Computed values

C2H6 adsorbed on Al/Rh-terminated RhAl(110) by rev-vdW-DF2 (remark: this method missed its lab check on binding energies) => ΔG_ads (harmonic approximation, 200 °C, 10 Pa) 0.72 eV, ΔG_ads (harmonic approximation, 300 °C, 10 Pa) 0.91 eV, ΔG_ads (harmonic approximation, 400 °C, 10 Pa) 1.10 eV
amorphous InGaZnO4 quenched at 270 K/ps, Zn atom (bonded to 4 O; 3.32 Å from the defect) at an O vacancy holding two H (charge +2; as one H on metal and a hydroxyl; the missing O was bonded to 1 In, 1 Ga and 2 Zn; nearest metals Ga at 1.8 Å, Zn at 2.1 Å, In at 2.3 Å, Zn at 2.5 Å and Zn at 3.3 Å) by DFT-r2SCAN (remark: such values missed their lab check; a learned potential made the glass) => C_Q(⁶⁷Zn) 22.5 MHz, asymmetry parameter η of the electric field gradient tensor 0.10
bixbyite In2O3, O self-interstitial (O_i), charge -1, spin 1/2, about C1 symmetry by r2SCAN on HSE06 geometries (remark: this charge is never the stable one) => total net spin on indium atoms -0.01 electrons, total net spin on oxygen atoms 1.01 electrons
conversion of [Pd(H2O)4]²⁺ to dissolved [Pd(C2O4)(H2O)2] in water with uptake of one C2O4²⁻ and loss of 2 H2O, ligand, in any protonation state: oxalate by ωB97M-V/SMD//B3LYP-D4 with 12 explicit outer waters (remark: this method missed its lab check; the method's mean absolute error on like measurements is 1.8 log units; a structure keeps a stray imaginary mode) => lg K for complex formation at 25 °C 9.2, standard reaction free energy ΔG° at 25 °C -52.5 kJ mol⁻¹
HfSi [Pnma, No. 62], Si–vacancy pair on the Hf sublattice by RPBE (remark: the same calculation in r2SCAN missed its lab check on diffusion in compounds; a lower path may exist) => activation energy for diffusion along c (formation + migration), stoichiometric crystal at 300 °C 7.64 eV
C-doped SiGe (F-43m, 3.7×10²⁰ cm⁻³, 1.56% of Si sites substituted), ordered alloy, periodic array of neutral dopants, at the undoped r2SCAN lattice, no spin-orbit coupling by DFT-r2SCAN (remark: not checked against measurements) => L-valley offset from the conduction band edge in the undoped material 0.421 eV, doping-induced change in the conduction valley offset EL − Ec -0.077 eV
Al2O3 on cation-terminated In0.5Ga0.5As(001), O atom (bonded to 3 Al at 1.75 to 1.87 Å; 1.4 Å into the amorphous Al2O3 from the interface) in a stack by DFT-HSE06 (remark: one small model of the interface; the alloy is an ordered stand-in) => ground-state intrinsic atomic orbital (IAO) charge on the oxygen atom -0.91 e
1H-CaAlSi [P-6m2] by DFT-PBEsol => unit-cell edge length a 4.183 Å, unit-cell edge length c 4.283 Å [lab value: a = 4.196, c = 4.414 Å (hexagonal 1H, flat AlSi planes, single crystal, synchrotron x-ray and neutron diffraction)]
net deposition reaction MoCl4 (g) + 4 SiH3Cl (g) -> MoSi2 (s) + 2 SiCl4 (g) + 6 H2 (g) by CCSD(T) with measured sublimation enthalpies and rev-vdW-DF2's formation energy of the solid => ΔHr at 298 K -5.92 eV
the reaction CH2OH* → HCHO* + H* on W(110) by r2SCAN+rVV10//rev-vdW-DF2 (remark: not checked against measurements) => ΔE_rxn (species adsorbed separately) -1.45 eV
gaseous SbCl2I⁺, doublet, cation of: dichloroiodoantimony by ωB97X-D3(BJ) => Hirshfeld charge on Sb 0.66 e, minimum Hirshfeld atomic charge q(Cl) -0.04 e, maximum Cl partial atomic charge (Hirshfeld) 0.00 e, Hirshfeld charge on I 0.38 e, Hirshfeld spin population on the Sb atom 0.00, lowest Hirshfeld spin population on a single Cl atom 0.00
the aqueous equilibrium [Co(H2O)6]²⁺ + CH4N2S ⇌ [Co(CH4N2S)(H2O)5]²⁺ + H2O, ligand, in any protonation state: thiourea by r2SCAN-D4/SMD//B3LYP-D4 with 12 explicit outer waters (remark: the same calculation in ωB97M-V/SMD missed its lab check; the method's mean absolute error on like measurements is 1.9 log units; a structure keeps a stray imaginary mode) => lg K for complex formation at 25 °C 0.1
single Zr adatom on a free-standing pristine hexagonal SiO2 bilayer by HSE06+rVV10 on r2SCAN+rVV10 geometries (remark: not checked against measurements; assumes that the spin changes freely) => through-sheet diffusion barrier from the deepest site 2.43 eV
parallel H-MoTe2 bilayer switching from AbA BcB to AbA CaC stacking by interlayer sliding, sites lettered from the bottom, anions in capitals by DFT (LDA) (remark: not checked against measurements) => monolayer 2D elastic constant C11 96.5 N/m, monolayer 2D elastic constant C12 20.2 N/m
an isolated pair of neutral Sc and Mn atoms, lowest electronic state found, head-on collision, by centre-of-mass energy by scalar-relativistic r2SCAN (remark: not checked against measurements) => distance of closest approach at 1 eV 1.572 Å, distance of closest approach at 3 eV 1.458 Å, distance of closest approach at 10 eV 1.302 Å, distance of closest approach at 30 eV 1.115 Å, distance of closest approach at 100 eV 0.886 Å, distance of closest approach at 300 eV 0.690 Å
adsorbate-free anatase TiO2(101), ordered monolayer of the alcohol C8H18O (R-OH → RO* + H*, R = octyl, H* on a surface anion), 5.17 molecules per nm², 2 per cell by optB88-vdW on rev-vdW-DF2 geometries (remark: not checked against measurements; protons moved, so the layer isn't quite the equation's product) => energy change per molecule on reaction of the gas with the uncoated surface (negative if energy is released) -1.91 eV
Sn at the coincidence interface of Cu(111) with N-terminated wurtzite AlN(000-1), most stable site, one solute atom per 0.72 nm², matched at 13:9 surface cells, rotated by 13.9°, AlN strained by -2.2% and -2.2% by DFT-r2SCAN (remark: an idealized interface, with no sites tried inside the AlN) => r_min(Sn–Cu) measured from the solute 2.64 Å, Bader charge on the Sn solute atom 0.43 e, Voronoi volume VV of solute Sn 16.2 Å³
amorphous phase of In-Ga-Zn-O with 1:1:4 cation stoichiometry, O atom (bonded to 3 Zn; 3.73 Å from the defect) at an O vacancy holding one H (charge -1; as H on metal; the missing O was bonded to 4 Zn; nearest metals Zn at 1.1 Å, Zn at 1.6 Å, Zn at 2.2 Å, Zn at 3.2 Å and Zn at 3.3 Å) by HSE06 on r2SCAN geometries (remark: such values missed their lab check; a learned potential made the glass; metals trap two of the electrons, and in HSE06 such forms are almost never as stable as charge +1; includes a lasting rearrangement of the glass) => ¹⁷O quadrupole coupling constant (C_Q) 4.30 MHz
5-layer stack of WS2 in AbA BcB AbA BcB CaC stacking, sites lettered from the bottom, anions in capitals by DFT (LDA) (remark: not checked against measurements) => E_VBM − E_vac (top side) -5.378 eV, E_CBM w.r.t. the vacuum above the top surface -4.419 eV
Si vacancy near the interface of HfO2/SiO2 on Si0.75Ge0.25(001) strained to Si, 1.7 Å into the Si0.75Ge0.25 from interface 1, the upper (001) face of Si0.75Ge0.25 against SiO2, at a site bonded to 1 Ge + 3 Si, Fermi level at the VBM of Si0.75Ge0.25, against Si by HISS (remark: one site in one model; a nearby site is lower; a lower state of another sort isn't counted; includes a wider rearrangement of the stack; not checked against measurements) => ΔEf, charge state 0 3.71 eV
formation of [GeCl3]⁻ together with rearranged [O2CH]⁺ by electron impact on GeCl3(O2CH)(g) by ωB97M-V//ωB97X-D3(BJ) (remark: not checked against measurements) => thermochemical onset at 0 K 7.40 eV
gas-phase ion-pair formation e⁻ + Mo(MeCp)(NO) → Mo(MeCp)⁺ + NO⁻ + e⁻ by ωB97M-V//ωB97X-D3(BJ) (remark: not checked against measurements; a ground state's spin is unsure) => thermochemical onset at 0 K 8.66 eV
single Fe atom on Se-deficient freestanding monolayer 1T-HfSe2, one Se atom removed from the top surface, at the transition state for passing through by r2SCAN+rVV10 (remark: the spin state depends on the k-mesh) => Fe magnetic moment (Hirshfeld) 2.56 μ_B, net spin moment 4 μ_B
gas-phase dissociation SnMe2(tBu)⁻ → SnMe2⁻ + tBu by ωB97M-V//ωB97X-D3(BJ) (remark: not checked against measurements) => energy of dissociation at 0 K 2.24 eV
Σ65 (810)[001] symmetric tilt grain boundary in fcc Cu by DFT-r2SCAN (remark: not checked against measurements; a lower structure may exist; may depend on the cell's size) => work of separation per unit area 2.89 J/m^2
gaseous GeHMeCl2⁺, doublet, cation of: dichloro(methyl)germane by ωB97X-D3(BJ) => Hirshfeld charge on Ge 0.55 e, Hirshfeld charge of the monatomic H ligand on the Ge center 0.03 e, net Hirshfeld charge on the Me ligand 0.12 e, net charge on each Cl atom from Hirshfeld population analysis 0.15 e, Hirshfeld spin population on the Ge atom 0.01, Hirshfeld spin density on the terminal H of the central Ge atom 0.00
wurtzite ZnO [P63mc, No. 186], N-H pair (N_O–H_i), charge +1, spin 1/2, about Cs symmetry, nucleus: Zn with 3 O at 1.89 to 1.91 Å, 1 H at 2.17 Å and 1 N at 2.30 Å, 2.3 Å from the atom with the most spin by PBEsol on HSE06 geometries (remark: the isotropic part lacks core polarization) => isotropic hyperfine coupling constant of ⁶⁷Zn -20.4 MHz, axial component (A∥ − A_iso)/2 of the ⁶⁷Zn hyperfine tensor 5.16 MHz
NH2 adsorbed on Rh(111) precovered with 2.0 CH2CHCH2 per nm², 1.01 nm² cell by rev-vdW-DF2 => net atoms-in-molecules (AIM) charge of the adsorbate -0.25 e, change in surface work function after adsorption -0.31 eV, highest harmonic wavenumber of the adsorbate 3411 cm^-1
excess Ru atom dissolved in fluorosilicate glass (SiOF) at 7% F, Fermi level at mid-gap by DFT-r2SCAN (remark: not checked against measurements; the glass is a bond-switching model) => most stable charge state 1 e
a-CaMgSi2O6, reaction Ca-O + H2O → Ca-OH + H-O of one molecule with one Ca-O bond, at one 2.24 Å bond picked for a low transition state, with the attacked Ca bonded to 5 O, and the leaving O to 1 Si, 1 Mg and 1 Ca at angles of 99° and 107° to the bond by rev-vdW-DF2 on r2SCAN+rVV10 geometries (remark: barely checked against measurements; a learned potential made the glass; other bonds change too; probably about 0.2 eV too low, to judge by coupled cluster on molecules; the search is unsure in glasses with a metal; the attacked bond doesn't fully break) => transition-state energy relative to the gas-phase molecule and pristine glass -0.33 eV, activation energy relative to the molecule's lowest-energy state next to the bond 0.24 eV
gaseous Ta(NtBu)F, name: (tert-butylimido)fluorotantalum by r2SCAN-D4//ωB97X-D3(BJ) (remark: not checked against measurements) => vertical ionization energy 7.12 eV, adiabatic ionization energy 6.95 eV, VEA 1.00 eV, electron affinity (adiabatic) 1.19 eV, anion vertical electron detachment energy (VEDE) 1.67 eV
SiH2(CH3)2* dissociation into SiH2CH3* and CH3* on Co(0001) by harmonic transition-state theory on optB88-vdW//rev-vdW-DF2 (remark: the same calculation in rev-vdW-DF2 missed its lab check on barriers; the path may rise further; it probably has a faster way to split; only an estimate, as no saddle converged; further bonds break past the saddle) => 200 °C forward rate constant, log10(k/s⁻¹) 11.5, 300 °C forward rate constant, log10(k/s⁻¹) 11.6, 400 °C forward rate constant, log10(k/s⁻¹) 11.7, lg(k_rev/s⁻¹) at 300 °C, site-normalised, unit coverages 2.0, reactive sticking coefficient at 300 °C (log10) -0.4